Computed values

α-antimony dioxide by DFT-HSE06 → computed direct band gap 3.34 eV; vs experimental value: band gap = 3.26 eV (powder, UV-vis absorption at room temperature)